Zr₆N₅ [No. 12] was studied in r²SCAN, where its average volume per atom equals 13 Å3/atom.

Sc₃As₂Se [No. 71] was studied in r²SCAN, where its average volume per atom equals 20 Å3/atom.

kappa-Mo₄Hf₉B was studied in r2SCAN+rVV10, where its average volume per atom equals 19 Å3/atom. In the lab, it shows a volume of 19.27 Å³/atom (diffraction).

Pt₈Ho₂B [No. 6] was studied in r²SCAN, where its average volume per atom equals 16 Å3/atom.